Simulation summary

* reaction Ir(C2H4)2(acac)(g) + 1/2 chd(g) → Ir(s) + Hacac(g) + 1/2 C6H6(g) + 2 C2H4(g), Hacac: acetylacetone (enol), acac: acetylacetonate, chd: 1,3-cyclohexadiene: CCSD(T) with measured sublimation enthalpies ΔHr at 298 K -0.35 eV
* monoclinic ZrO2 in P21/c, Al on Zr's site next to a vacancy of O, in its lowest form at each charge: r2SCAN meta-GGA (remark: not checked against measurements) minimum eigenvalue of the elastic dipole tensor P(q = +1), electron chemical potential at the VBM (positive for a defect that expands the host) -12.7 eV, middle of the three eigenvalues of the elastic dipole P, charge state q = +1, Fermi level pinned at the VBM, P > 0 for expansion -5.6 eV, largest principal elastic dipole component, q = +1, Fermi level referenced to and set at the VBM (positive sign for lattice dilation) 1.0 eV
* Σ17 (410)[001] symmetric tilt grain boundary in fluorite CoSi2: r2SCAN meta-GGA (remark: a lower structure may exist) nearest-neighbor Co-Co distance (shortest) 2.55 Å, smallest distance between an cobalt atom and any silicon atom 2.21 Å, nearest-neighbor Si-Si distance (shortest) 2.36 Å
* Sc- and Ta-codoped o-Hf0.5Zr0.5O2 (Pca2₁), Sc at 12.5% and Ta at 12.5% of the cation sublattice, zero stress, one Hf12Zr12Sc4Ta4O64 special quasirandom structure (SQS): r2SCAN meta-GGA average clamped static dielectric constant 24.5, ε11^S (static, a = long axis) 21.3, low-frequency dielectric constant along [010], clamped cell 26.7, low-frequency dielectric constant along [001], the polar axis, at constant strain 25.5
* gaseous MnF3⁺, quartet, cation of: manganese trifluoride: ωB97X-D3(BJ) q_Hirshfeld(Mn) 1.05 e, Hirshfeld charge per F atom -0.02 e, Hirshfeld spin on Mn 2.85, Hirshfeld spin population on each F atom 0.05
* Al2Ca in Fd-3m, V_Ca defect: r2SCAN meta-GGA defect relaxation volume (192-site supercell) -6.5 Å3, shortest vacancy–Ca distance 3.28 Å
* isolated Pt adatom on Pd(111): DFT (PBEsol) (remark: the same calculation in r2SCAN+rVV10 missed its lab check on barriers) ΔE_hop, easy direction 0.175 eV
* the reaction SiC* → C* + Si* on Mo(321): harmonic transition-state theory on RPBE//rev-vdW-DF2 200 °C forward rate constant, log10(k/s⁻¹) 5.8, 300 °C forward rate constant, log10(k/s⁻¹) 7.1, 400 °C forward rate constant, log10(k/s⁻¹) 7.9, log10(k_rev/s⁻¹) at 300 °C, per site at unit coverages 7.2
* adatom of niobium on the D022-ordered Al3Nb(001) surface terminated by aluminum, non-reconstructed surface, lowest-γ termination: RPBE (remark: the same calculation in r2SCAN missed its lab check on pure metals' adatoms; its lowest form is Nb on Al's site plus Al adatom; uses lower magnetic states in which it wasn't relaxed; this ideal face wouldn't be stable in equilibrium) saddle-point energy for migration relative to the initial site 2.23 eV, Arrhenius activation energy for diffusion (formation + migration), stoichiometric material at 300 °C 3.20 eV, saddle-point energy relative to the unreconstructed defect 0.87 eV
* CO2/monolayer MoS2, freestanding, not dissociated, surface concentration 0.72E14 cm-2: r²SCAN+rVV10 minimum nonbonded C(ads)···S(surf) distance 3.42 Å, largest adsorption-induced change in C-O bond length 0.001 Å
* low-density amorphous structure of InGaZnO4 at 5.24 grams per cubic centimetre, O atom (bonded to 2 In, 1 Ga and 1 Zn; 3.69 Å from the defect) at interstitial H (charge +1; as a hydroxyl; nearest metals In at 2.6 Å, In at 2.7 Å, Ga at 3.0 Å, Ga at 3.1 Å and Zn at 3.1 Å): r2SCAN meta-GGA (remark: not checked against measurements; a learned potential made the glass; without the cell's charged background, about 0.2 eV higher per unit of positive charge; with the core hole its sign may differ) O 1s binding energy shift in the initial-state approximation, relative to the O mean in the pristine film 0.50 eV, initial-state oxygen 1s core-electron binding energy minus that of the same atom without the defect 0.29 eV
* WC in P-6m2, free-standing 1.54 nm diameter [2-1-10] nanowire, wire stoichiometry W26C26, 52 atoms in the 1D unit cell, temperature 300 K, axial current flow: RPBE on rescaled r²SCAN geometries (remark: not checked against measurements; functionals differ widely on its moments; its moments gain little, and may vanish with more k-points; the k-mesh may miscount a channel) ballistic conductance for a Fermi level shift of -0.2 eV 11.7 G₀, ballistic conductance for a Fermi level shift of -0.1 eV 11.7 G₀, ballistic conductance for a Fermi level shift of +0.1 eV 12.2 G₀, ballistic conductance for a Fermi level shift of +0.2 eV 13.8 G₀
* HfIr3B4 in P63/m: r2SCAN meta-GGA unit-cell edge length a 7.577 Å, cell parameter along the c axis 3.510 Å [measured: a = 7.548, c = 3.487 Å]
* a-Si3N4 with F and NH after structural rearrangement, recoil ejection of N from the surface, N sitting 1.35 Å below the top atom, 3-fold coordinated to substrate Si, one run after a 11.16 eV kick straight out along the normal, lateral cell area 1.16 nm², 0 K: r²SCAN molecular dynamics (remark: a learned potential made the glass) potential energy gain after 4.48 fs 2.05 eV, potential energy gain after 9.86 fs 5.95 eV, potential energy gain after 17.83 fs 8.56 eV, potential energy gain after 28.33 fs 9.34 eV, potential energy gain after 44.83 fs 9.46 eV
* ordered Hf0.5Zr0.5O2 in Pc, Pt_Hf defect, polar orthorhombic phase, alternating Hf/Zr (001) layers, charge state -2: r2SCAN meta-GGA O Bader charge averaged over 3 atoms located 2.0 Å from the center of the defect -1.19 e, Bader charge on a single O atom at 2.1 Å from the defect centre -1.22 e, Bader charge on a single Zr atom at 2.9 Å from the defect centre 2.63 e, O Bader charge averaged over 2 atoms located 2.9 Å from the center of the defect -1.29 e, Bader charge on a single Zr atom at 3.0 Å from the defect centre 2.64 e, Bader charge on a single O atom at 3.0 Å from the defect centre -1.28 e
* the gas-phase dissociation LaFCl2⁻ → LaCl2⁻ + F: ωB97M-V//ωB97X-D3(BJ) (remark: not checked against measurements) fragmentation energy at 0 K 6.69 eV